First-principles data

1. CKO5Pu (P6_3/mmc): r²SCAN volume 14.0 Å³/atom; vs observed: volume 13.78 Å³/atom (diffraction)
2. As7O12Sb (P1): r²SCAN+D3(BJ) mean electron mass 1.43 m_e
3. AlCoV (I4mm), on the lattice of CoFeAl: LDA density of states within about 0.2 eV of the Fermi level 0.924 states/eV per atom, mean Fermi velocity 2.524 10⁵ m/s
4. Cu3SbTe4 (I-42m): r²SCAN lattice constant a 6.078 Å, lattice constant c 12.08 Å, density 6.121 g/cm³, mean distance to the nearest neighbour 2.596 Å, shortest distance from Sb to its first shell of neighbours 2.842 Å, longest distance from Sb to its first shell of neighbours 2.842 Å
5. C10H4N2S2 (P-1): DD-r²SCANH calculated smallest direct gap 3.730 eV
6. As3Hg3Pb2Sb3Sn (Cm): r²SCAN elastic Debye temperature 146.7 K
7. CCoGaMo (P6_3mc): HSE06 shear modulus (Hill average) 105.2 GPa, Young's modulus (Hill average) 271.4 GPa, energy relative to the P-3m1 structure -7.43 meV/atom, Poisson's ratio (Hill average) 0.289, longitudinal speed of sound in a polycrystal 6.476 km/s, transverse speed of sound in a polycrystal 3.527 km/s
8. PdSrTl (P-62m): r²SCAN shear modulus (Hill average) 22.16 GPa, Young's modulus (Hill average) 58.54 GPa, elastic constant C11 80.36 GPa, elastic constant C12 41.88 GPa, elastic constant C13 43.76 GPa, elastic constant C33 71.83 GPa
9. C4H9N5 (C2/c), -1.5% biaxial strain in the (001) plane: optB88-vdW calculated band gap 4.90 eV
10. La4RuAg3 (Pmm2): HSEsol calculated band gap 0.00 eV
11. NTa (P-62m), +1.2% shear strain between [1-100] and [11-20]: SCAN calculated band gap 0.00 eV; vs observed: unstrained NTa (ε, hexagonal, P-62m): band gap 0 eV (a metal, no gap)
12. TiPdSi (P-62m): PBEsol energy of formation -0.89 eV/atom